Simulation summary

- SrC₂N₂S₂ (C2/c, monoclinic), -2.4% uniaxial strain along [010]: DFT-PBE volume 20 Å³/atom [lab value: unstrained SrC2N2S2 (C2/c): volume = 19.12 Å³/atom (diffraction)]
- TlInNP (R3m, rhombohedral), at 6 GPa: DFT (LDA) density of states at the Fermi level 0.183 states/eV per atom
- TiPtSi₂ (Pm, monoclinic), +3% uniaxial strain along [100]: DFT-PBEsol density of states within about 0.4 eV of the Fermi level 0.630 states/eV per atom, energy relative to the unstrained cell 5.518 meV/atom, uniaxial stress, positive in tension 3.645 GPa
- B2 MnNi, +2.4% biaxial strain in the (110) plane: DFT-PBE (remark: not the ground state) density 7.552 g/cm³, mean distance to the nearest neighbour 2.497 Å, shortest distance from Ni to its first shell of neighbours 2.497 Å, longest distance from Ni to its first shell of neighbours 2.568 Å, strain normal to the (110) plane -1.900 %
- ordered Zr₀.₅Ti₀.₅Ge (Amm2, orthorhombic), +1.5% uniaxial strain along [100], other dimensions held: AM05 density of states within about 0.2 eV of the Fermi level 0.497 states/eV per atom
- In₃P₂Sb (P3m1, trigonal), +2% biaxial strain in the (0001) plane, other dimensions held: DFT-HSE06 calculated band gap 0.0 eV
- TaMo₃S₄Se₄ (P3m1, trigonal), -2% biaxial strain in the (0001) plane: GFN1-xTB (tight binding) (remark: doubtful: it relaxed to a cell whose proportions differ from the given one's by over 8%) volume 18 Å³/atom
- Si₂CN₄ (Aea2, orthorhombic), +2.4% biaxial strain in the (001) plane: GFN1-xTB (tight binding) volume 15 Å³/atom
- Co₂PBr (P6̄m2, hexagonal): DFT-PBE lattice constant a 3.260 Å, lattice constant c 6.296 Å, density 6.557 g/cm³, mean distance to the nearest neighbour 2.353 Å, shortest distance from Br to its first shell of neighbours 2.702 Å, longest distance from Br to its first shell of neighbours 2.702 Å
- CuGaSe2 (P4/mmm): PET-MAD-S 1.6 (machine-learned potential) volume 18 Å³/atom [lab value: CuGaSe2 (I-42d): volume = 21.76 Å³/atom (293 K, diffraction)]
- Na₂OsO₄ (P6̄2m, hexagonal), -3.6% biaxial strain in the (0001) plane, other dimensions held: DFT-PBE mean in-plane stress, positive in tension -5.608 GPa
- ordered WS₀.₅Se₁.₅ (C2/m, monoclinic), +3% biaxial strain in the (100) plane: PBE+D3(BJ) energy relative to the unstrained cell 24.67 meV/atom, mean in-plane stress, positive in tension 6.695 GPa
- W₃GeSi₅ (Imm2, orthorhombic), -0.8% biaxial strain in the (001) plane: DFT-PBE longest distance from Ge to its first shell of neighbours 2.674 Å, strain normal to the (001) plane 0.305 %
- β-brass (CuZn), -2.4% biaxial strain in the (110) plane: revTPSS density of states within about 0.2 eV of the Fermi level 0.241 states/eV per atom, mean Fermi velocity 13.08 10⁵ m/s
- LaCo3B4O12 (R32): DFT-PBEsol electron effective mass 1.72 m_e
- Na₂Be₃S₄ (P6̄m2, hexagonal): PET-OMat-S (machine-learned potential) volume 20 Å³/atom
- Ti₂MoNiSi₄ (Pm, monoclinic): MACE-MPA-0 (machine-learned potential) volume 14 Å³/atom
- Zr₂NbO₆ (P3̄m1, trigonal): PET-OMAD-S (machine-learned potential) volume 11 Å³/atom
- InAlPSb (Pmm2), -3% uniaxial strain along [001]: DFT (LDA) lowest optical phonon at the zone centre (negative if imaginary) 63.88 cm⁻¹
- Li₇VO₆ (R3, rhombohedral): DFT-PBEsol lowest optical phonon at the zone centre (negative if imaginary) 177.3 cm⁻¹, mean electronic relative permittivity 4.629, long-wavelength refractive index (mean over directions) 2.151
- NaCr₃Al₄O₁₂ (R3̄, rhombohedral): PBE+U magnetic moment 0.3 μB/atom
- K₅CoP₂ (P6₃/mmc, hexagonal): DFT-PBE lattice constant a 5.682 Å, lattice constant c 18.31 Å
- Ru2FeSi (Fm-3m): DFT-PBE formation energy -0.3 eV/atom
- AgSe (Pnma, orthorhombic), on the lattice of AgTe: DFT-PBE hole mass (harmonic mean over directions) 0.880 m_e
- In₅Al₂P₂As₅ (R3m, rhombohedral), +1% uniaxial strain along [0001]: GFN1-xTB (tight binding) volume 25 Å³/atom
- ordered W₀.₂₅Mo₀.₇₅S₁.₅Se₀.₅ (Cm, monoclinic), at 1.5 GPa: DFT (LDA) hole mass (harmonic mean over directions) 0.694 m_e
- ordered In₀.₂₅Ga₀.₂₅Al₀.₅Sb (Amm2, orthorhombic): PET-MAD-S 1.6 (machine-learned potential) formation energy -0.2 eV/atom
- zinc blende aluminum phosphide (F4̄3m, cubic), -1.2% biaxial strain in the (110) plane: GW (G₀W₀@PBE) calculated smallest direct gap 4.043 eV [lab value: unstrained AlP (F-43m): smallest direct gap = 3.62 eV (experimental value from Madelung's handbook)]
- β-tin-type indium antimonide (I4̄m2, tetragonal), -0.5% biaxial strain in the (001) plane: DFT-r2SCAN volume 27 Å³/atom [lab value: unstrained InSb (F-43m): volume = 34.12 Å³/atom (diffraction)]
- Cs₂PtC₂ (P3̄m1, trigonal): DFT-r2SCAN formation energy -0.2 eV/atom
- Zn3SeTe2 (I-4m2), +2.4% uniaxial strain along [001]: rev-vdW-DF2 electron effective mass 0.08 m_e
- hcp silver (P6₃/mmc, hexagonal): DFT (LDA) density of states within about 0.2 eV of the Fermi level 0.280 states/eV per atom, mean Fermi velocity 13.40 10⁵ m/s